Calculated properties

Task: estimate the r2SCAN meta-GGA result for SmCo2Al3 (P6/mmm) (+1.5% (0001) biaxial strain, out-of-plane dimension fixed).
Answer: largest single-site spin moment (m_max) 5.294 μB

Task: estimate the optB88-vdW result for Y2VP2O2 (P-6m2) (at 2.5 GPa) (remark: doubtful).
Answer: N(E) within ~0.2 eV of E_F 0.318 states/eV per atom

Q: What does DFT (PBE) give for cubic PbTiO3 (Pm-3m)?
A: The heat of formation is -2.30 eV/atom.
In experiments on PbTiO3 (tetragonal, P4mm), the formation enthalpy is -1145.2 kJ/mol (298 K).

Task: estimate the DFT (PBEsol) result for TiSO5 (Pnma) (uniaxial [010] strain of +1%).
Answer: elastic strain energy 0.405 meV/atom and uniaxial tensile stress (negative in compression) 1.242 GPa

Q: What does DFT (PBE) give for KFeTe2 (C2/c) (remark: doubtful: the gap is so narrow that the bands may be inverted)?
A: The CBM effective mass is 1.66 mₑ.

Task: estimate the DFT (PBE) result for B2 TaMo (+5.4% shear deformation between [001] and [110]).
Answer: wavenumber of the lowest-lying optical phonon at the Brillouin zone centre (negative if imaginary) 213.9 cm⁻¹

Q: What does PET-OMAD-S+D3(BJ) (machine-learned potential) give for gamma-TeO2 (uniaxial [100] strain of +2.4%) (remark: doubtful: it relaxed to a cell whose proportions differ from the given one's by over 8%)?
A: The atomic volume is 13.9 Å^3/atom.
When unstrained TeO2 (P212121) is measured, the volume is 15.23 Å³/atom (diffraction).

Q: What does DFT-LDA give for Mn3AuZn4 (Cmmm)?
A: The N(E) within ~0.2 eV of E_F is 0.684 states/eV per atom, the near-E_F spin polarization is -41.80 % and the largest single-site spin moment (m_max) is 2.731 μB.

Task: estimate the DFT (PBE) result for NbSiC2 (P3m1) (+1% biaxial strain in the (0001) plane).
Answer: strain component in the direction normal to (0001) -0.569 %

Task: estimate the DFT-LDA result for Zr3Si2 (P4/mbm) (in the unit cell of La3Si2).
Answer: calculated band gap E_g 0.00 eV

Q: What does SevenNet-0 (machine-learned potential) give for L12 Pt3In?
A: The atomic volume is 16.6 Å^3/atom.
In the lab, it shows a volume of 15.86 Å³/atom (diffraction).

Task: estimate the DFT-LDA result for Cs2FeGaS4 (C2) (remark: doubtful).
Answer: CBM effective mass 3.20 mₑ